First-principles data

formula  space group  case  method  remark  atomic volume [Å^3/atom]  observed
Cd2ZnSe3  Imm2  -  PET-OMat-S (machine-learned potential)  -  28  -
RbTlAu2I4  I222  -  rev-vdW-DF2  -  40  -
theta-Al2O3  C2/m  -1% uniaxial strain along [010]  r²SCAN+rVV10  -  9  unstrained Al2O3 (C2/m): volume = 9.37 Å³/atom (diffraction)
RbCuS  I4/mmm  started as I-4m2  MS-PBEl  -  35  -
HfCuGa2  P4/mmm  -  PET-OMAD-S (machine-learned potential)  -  15  -
V3S2  I4/mmm  at 1.5 GPa  HSE06+D3(BJ)  -  13  -
LaNiGe  P-6m2  -  HSE  -  21  -
zinc-blende CdSe  -  -2.4% uniaxial strain along [111]  GGA-PBEsol  -  28  unstrained CdSe (P63mc): volume = 28.05 Å³/atom (diffraction)
Sc2Cl2I3Br  P1  -  rVV10  -  34  -
LiBeAs  P63mc  -  r²SCAN+D4  -  13  LiBeAs (P4/nmm): volume = 14.57 Å³/atom (diffraction)
CaAlLaGa  F-43m  -  GGA-PBEsol  -  25  -
NbIrCo2  P4/mmm  +0.8% biaxial strain in the (110) plane  LDA  -  13  -
YAlN2  P2/m  -  PET-MAD-S 1.6 (machine-learned potential)  -  12  -
Zr4PtNi  P4/mmm  -  HISS  -  19  -
MgGa5  P-62m  -  PET-OMat-S (machine-learned potential)  -  19  -
Hg2Zn3Se4Te  R3m  +0.5% biaxial strain in the (0001) plane  r²SCAN  -  27  -
Sc3SiC  Pm-3m  -  HSE  -  17  -
GaAlSb2  R3m  +2.4% biaxial strain in the (0001) plane  PET-MAD-S 1.6 (machine-learned potential)  -  30  -
cubic perovskite SrSiO3  -  at 10 GPa  SG4  -  9  SrSiO3 (C2/c) at ambient pressure: volume = 14.92 Å³/atom (293 K, diffraction)
TeSe2  C2  +1.6% uniaxial strain along [010]  optB86b-vdW  doubtful: it relaxed to a cell whose proportions differ from the given one's by over 8%  28  -
CaAuAs  P-6m2  -  PET-OMAD-S (machine-learned potential)  -  22  -
CaAl2S4  R-3m  -  rVV10  -  23  -
Hf2V3Co  R-3m  +1% uniaxial strain along [11-20]  r²SCAN  -  15  -
B19 TiPt  Pmma  -  EAM (force field)  -  16  TiPt (Pm-3m): volume = 16.26 Å³/atom (diffraction)